1. TiAuZnAl [F-43m]: SevenNet-l3i5 (machine-learned potential) average volume per atom 16 Å³/atom
2. NaIn3P2Se2 [P-4m2]: r2SCAN+D3(BJ) average volume per atom 28 Å³/atom
3. LaIn2Ge2 [P-3m1]: MACE-MPA-0 (machine-learned potential) average volume per atom 26 Å³/atom
4. In2AuBi3 [Cm]: optB88-vdW average volume per atom 29 Å³/atom
5. Au$_{3}$Pd$_{2}$ [Immm]: SevenNet-0 (machine-learned potential) average volume per atom 17 Å³/atom
6. MgBiO$_{3}$ [R$\bar{3}$], -2% biaxial strain in the (10-10) plane: r2SCAN meta-GGA average volume per atom 13 Å³/atom
7. TiNb$_{5}$N$_{6}$ [P$\bar{6}$2m]: PET-OMat-S (machine-learned potential) average volume per atom 11 Å³/atom
8. Ba2LiMgAu4Zn4 [C2/m]: r2SCAN meta-GGA average volume per atom 22 Å³/atom
9. Sr2Ni2Ru2Si3Ge [C2], -1.5% biaxial strain in the (001) plane: r2SCAN meta-GGA average volume per atom 17 Å³/atom
10. KIrTe$_{2}$ [P$\bar{3}$m1]: LDA+SOC average volume per atom 27 Å³/atom
11. Y$_{2}$PdCuAl$_{4}$ [Amm2]: N12 average volume per atom 18 Å³/atom
12. ordered Sn$_{0.25}$Si$_{0.75}$ [P$\bar{4}$m2], at 2 GPa: GGA-PBEsol average volume per atom 23 Å³/atom
13. Ti$_{3}$CuAl$_{2}$ [P3m1]: PET-OMAD-S (machine-learned potential) average volume per atom 15 Å³/atom
14. Mg2GaPN4 [Pmn21], -1.6% biaxial strain in the (001) plane: GGA-PBEsol average volume per atom 11 Å³/atom
15. SnGe$_{8}$Si$_{3}$ [P3m1]: optB88-vdW average volume per atom 24 Å³/atom
16. KCuO [I4/mmm]: HISS average volume per atom 20 Å³/atom [lab value: volume 19.82 Å³/atom (diffraction)]
17. RuRh$_{2}$Pt [P4/mmm]: GGA-PBEsol average volume per atom 14 Å³/atom
18. ScInZn2Rh2O8 [C2/m]: GGA-PBEsol average volume per atom 11 Å³/atom
19. Zr$_{4}$RuCu [Cmmm], +1% biaxial strain in the (100) plane: GGA-PBEsol average volume per atom 19 Å³/atom
20. Nb3Ag2 [Fmmm]: r2SCAN+D3(BJ)-ATM average volume per atom 17 Å³/atom
21. delafossite ScCuO$_{2}$ [R$\bar{3}$m], +1% biaxial strain in the (11-20) plane: MACE-MPA-0 (machine-learned potential) average volume per atom 13 Å³/atom [lab value: unstrained ScCuO2 (R-3m): volume 12.75 Å³/atom (diffraction)]
22. MgCdCu [P4/nmm]: r2SCAN+SOC average volume per atom 17 Å³/atom
23. LaSbO$_{4}$ (lanthanum orthoantimonate) [C2/c]: MACE-MPA-0+D3(BJ) (machine-learned potential) average volume per atom 14 Å³/atom
24. LiC$_{2}$O$_{2}$ [C2/m], -1% biaxial strain in the (010) plane: mBEEF average volume per atom 11 Å³/atom
25. MnAlTe [F$\bar{4}$3m]: HSE06 hybrid DFT (remark: not the ground state) average volume per atom 25 Å³/atom
26. LaLuCu2O2Se2 [P4mm]: SevenNet-0 (machine-learned potential) average volume per atom 17 Å³/atom
27. PdAuAgIn [I$\bar{4}$m2]: MACE-MPA-0 (machine-learned potential) average volume per atom 18 Å³/atom
28. CdIn$_{2}$GeSbAs$_{3}$ [Cm], -1.5% uniaxial strain along [010]: r2SCAN meta-GGA average volume per atom 28 Å³/atom
29. wurtzite aluminium arsenide [P6$_{3}$mc], at 2 GPa: PET-OMat-S+D3(BJ) (machine-learned potential) average volume per atom 22 Å³/atom [lab value: AlAs (F-43m) at ambient pressure: volume 22.67 Å³/atom (diffraction)]
30. Ca$_{2}$SnO$_{4}$ (dicalcium stannate) [Cmce]: MACE-MPA-0 (machine-learned potential) average volume per atom 14 Å³/atom [lab value: Ca2SnO4 (Pbam): volume 13.02 Å³/atom (diffraction)]
31. AgRhTe$_{2}$ [R$\bar{3}$m]: GGA-PBEsol average volume per atom 27 Å³/atom
32. K$_{2}$CdSnS$_{4}$ [C2]: PET-OMAD-S+D3(BJ) (machine-learned potential) average volume per atom 26 Å³/atom